DFT results

tetragonal In4Ga2Sb3As3 in P-4m2, tetragonal (under uniaxial strain of +3% in the [110] direction) was studied in DFT-PBE, where its volume equals 31.2 Å³/atom.
hexagonal Ir-Rh compound IrRh3 in P-6m2, hexagonal was studied in SevenNet-l3i5 (machine-learned potential), where its formation energy equals 0.00 eV/atom.
trigonal Te in P3121 (+1% uniaxial strain along [1-100]) was studied in PBE+D3(BJ), where its volume equals 32.1 Å³/atom. Experimentally, unstrained Te (P3121) has a volume of 33.99 Å³/atom (diffraction).
Within r²SCAN+rVV10, Ir is found to have a density of states within about 0.2 eV of the Fermi level of 0.874 states/eV per atom, a mean Fermi velocity of 8.234 10⁵ m/s, a shear modulus (Hill average) of 243.1 GPa, a Young's modulus (Hill average) of 603.3 GPa, an elastic constant C11 of 645.3 GPa and an elastic constant C12 of 259.9 GPa. When it is measured, the shear modulus is 214 GPa, the Young's modulus is 528 GPa, the C11 is 580 GPa (fcc, 298 K) and the C12 is 242 GPa (single crystal, 300 K).
Within SevenNet-l3i5 (machine-learned potential), CeB6 in Pm-3m (+1% uniaxial strain along [111]) (remark: without LO-TO splitting) is found to have a highest zone-center phonon frequency of 1359 cm-1. When unstrained CeB6 (Pm-3m) is measured, the highest zone-centre phonon is 1271 cm⁻¹ (single crystal, 300 K, Raman scattering).
VRuO4 in Cmmm (+1% biaxial strain in the (001) plane) was studied in DFT-PBE, where its density of states within about 0.2 eV of the Fermi level equals 0.598 states/eV per atom, its energy relative to the unstrained cell equals 2.347 meV/atom and its mean in-plane stress, positive in tension equals 4.135 GPa.
hexagonal Ir-Rh-Pt compound IrRhPt6 in P-6m2, hexagonal ((0001)-plane biaxial strain: -2.4%) was studied in rev-vdW-DF2, where its density of states within about 0.2 eV of the Fermi level equals 1.634 states/eV per atom.
Within DFT-PBE, tetragonal Pb2HfSnO6 (lead hafnium tin oxide) in P4/mmm, tetragonal is found to have a mean electron effective mass of 0.30 m_e.
Within DFT-PBEsol, rhombohedral Ba2Zr2Ti3O12 (barium zirconium titanium oxide) in R-3, rhombohedral (under uniaxial strain of +3% in the [11-20] direction) is found to have a mean electron effective mass of 2.11 m_e.
cubic VN was studied in DFT (LDA), where its volume equals 8.3 Å³/atom. Experimentally, VN (Fm-3m) has a volume of 8.79 Å³/atom (diffraction).
Within DFT-r2SCAN, Sc2In2AlN5 in C2/m (+1.5% uniaxial strain along [010], other dimensions held) is found to have a hole mass (harmonic mean over directions) of 0.726 m_e, an energy relative to the unstrained cell of 2.882 meV/atom and a uniaxial stress, positive in tension of 5.752 GPa.
monoclinic Sb4Bi3Br3 in C2/m, monoclinic was studied in DFT-PBEsol, where its density of states within about 0.2 eV of the Fermi level equals 0.432 states/eV per atom.